Q: What does PBE give for SrCaNi5Zn5 intermetallic in Cmm2, no. 35?
A: The V/N is 16.0 Å3/atom.

Q: What does PBE+D3 give for BiSbSeTe2 in C2/m, no. 12?
A: The V/N is 32.6 Å3/atom.

Task: estimate the MACE-MPA-0 (machine-learned potential) result for ζ′-Au5Sn (under uniaxial strain of -2% in the [11-20] direction).
Answer: V/N 19.0 Å3/atom
In the lab, unstrained Au5Sn (R32) shows a volume of 17.88 Å³/atom (diffraction).

Task: estimate the r2SCAN result for TaMo intermetallic in Cmmm, no. 65.
Answer: V/N 16.7 Å3/atom

Task: estimate the SCAN result for AlGaO3 (aluminum gallium oxide) in Cm, no. 8.
Answer: V/N 13.9 Å3/atom

Q: What does LDA give for cubic zirconium dioxide in Fm-3m, no. 225?
A: The V/N is 10.5 Å3/atom.
Experiment gives it a volume of 11.34 Å³/atom (diffraction).

Q: What does PBEsol give for Bi2RuFeO6 (bismuth ruthenium iron oxide) in R3, no. 146 (biaxial ε∥ = -3.6%, (0001) plane)?
A: The V/N is 12.0 Å3/atom.

Task: estimate the PET-OMAD-S (machine-learned potential) result for SnPbGe2 in P-4m2.
Answer: V/N 30.1 Å3/atom

Task: estimate the PBE result for rutile (titanium dioxide).
Answer: V/N 10.7 Å3/atom
As measured, it has a volume of 10.40 Å³/atom (diffraction).

Task: estimate the PBE+U result for Zn2FeGaO5 (zinc iron gallium oxide) in P63/mmc, no. 194.
Answer: V/N 11.6 Å3/atom

Q: What does PBE give for SrLaCu10 intermetallic in P6/mmm, no. 191?
A: The V/N is 16.2 Å3/atom.

Q: What does PBEsol give for zinc-blende Si0.5Ge0.5 (under uniaxial strain of -1% in the [111] direction)?
A: The V/N is 21.3 Å3/atom.